{"formula": "SmMnB4", "sg": "Pbam", "xc": "r²SCAN", "elastic shear modulus [GPa]": 181, "Young's modulus (Y) [GPa]": 405}
{"formula": "M'-YTaO4", "sg": "P2/c", "expt.": "YTaO4 (P2/c): Young's modulus 182 GPa (film, nanoindentation)", "xc": "r²SCAN", "elastic shear modulus [GPa]": 76, "Young's modulus (Y) [GPa]": 197}